Au2AgIn2Sn [P-4m2] by BEEF-vdW -> volume 25 Å³ per atom
In2SnPb [I-4m2], +2% axial strain in the [010] direction by SOGGA -> density of states within about 0.2 eV of the Fermi level 0.518 states/eV per atom, uniaxial stress, positive in tension 0.495 GPa
ZrNi6Al [P4/mmm], (110) in-plane biaxial strain of +1.5% by DFT (PBEsol) (remark: without LO-TO splitting) -> top optical phonon 322 cm⁻¹
LaGaO2S [P4mm] by MGGAC -> mean electron mass 0.27 electron masses
Ba3Hf2O7 [I4/mmm] by SevenNet-0 (machine-learned potential) -> lowest optical phonon at the zone centre (negative if imaginary) 60.40 cm⁻¹
barium telluride [P6_3/mmc] by r2SCAN meta-GGA (remark: without LO-TO splitting) -> top optical phonon 117 cm⁻¹
Co3RhAs4 [Pm] by DFT (PBEsol) -> volume 13 Å³ per atom
ordered RbCd0.5Zn0.5Bi [P-6m2] by PET-MAD-S 1.6+D3(BJ) (machine-learned potential) -> volume 36 Å³ per atom
Ca2OTe [I-42d] by TM -> calculated smallest direct gap 2.755 eV
In3Ga4P7 [R3m], lattice parameters set to In3Ga4As7 values by TM -> calculated smallest direct gap 0.423 eV
BaMgAlSn2 [I-4m2], under +0.75% shear between [001] and [100] by PET-MAD-S 1.6 (machine-learned potential) -> lowest optical phonon at the zone centre (negative if imaginary) 47.00 cm⁻¹
AlTlSb2 [I-42d] by DFT-LDA -> bulk modulus 47 GPa
Ba2Mg2SeS3 [Pmm2] by r²SCAN+D3(BJ)-ATM -> lowest optical phonon at the zone centre (negative if imaginary) 50.04 cm⁻¹, mean electronic relative permittivity 4.742, long-wavelength refractive index (mean over directions) 2.178
MgPd2Ag3 [P6/mmm] by DFT (PBEsol) -> lowest optical phonon at the zone centre (negative if imaginary) -62.69 cm⁻¹
rock-salt tantalum carbide, under +2.25% shear between [001] and [110] by HSE12s -> calculated band gap 0.0 eV
ZrTiNb2N4 [Pmmm] by AM05 (remark: doubtful: it includes the strain energy of another functional's geometry) -> energy of formation -1.7 eV per atom
BaAg2GeSSe3 [P1] by HSE06 hybrid DFT -> volume 27 Å³ per atom
Cs2ZrBr3Cl3 [P1] by DD-RSH-CAM -> calculated band gap 5.8 eV
Hf2ZrGa3Al6 [Fmmm], (001) in-plane biaxial strain of +0.8% by PET-MAD-S 1.6 (machine-learned potential) -> energy relative to the unstrained cell 1.932 meV/atom, mean in-plane stress, positive in tension 2.203 GPa
In5N3P2 [R3m] by r2SCAN meta-GGA -> density of states within about 0.2 eV of the Fermi level 0.065 states/eV per atom
ZrAuPdAl [F-43m] by DFT-LDA -> energy of formation -0.7 eV per atom
PtNiSe4 [C2/m] by rVV10 -> volume 20 Å³ per atom
barium disilicide [P4_332], (001) in-plane biaxial strain of +2.4% by DFT (PBEsol) (remark: without LO-TO splitting) -> top optical phonon 360 cm⁻¹ [expt.: BaSi2 (orthorhombic, Pnma): highest zone-centre phonon = 486 cm⁻¹ (film, Raman microscopy)]
HfPdIn2 [P4/mmm] by rev-vdW-DF2 -> bulk modulus 110 GPa